When SnGe3S4 [Pm] is calculated with HSE06, the computed bandgap energy is 1.51 eV. Measurements on Ge0.75Sn0.25S (Pnma) find a band gap of 1.4 eV (nanostructure, diffuse reflectance).
We ran r2SCAN+D3(BJ) on RhBiBr6 [C2] and found that its computed bandgap energy is 1.40 eV.
We ran HSE06 on Y2InSbO7 [Ama2] and found that its computed bandgap energy is 4.39 eV. Experimentally, Y2InSbO7 (pyrochlore, Fd-3m) has an optical gap of 2.62 eV.
We ran PBE0-1/3 on SnTiAl4O10 [Amm2] and found that its computed bandgap energy is 6.82 eV.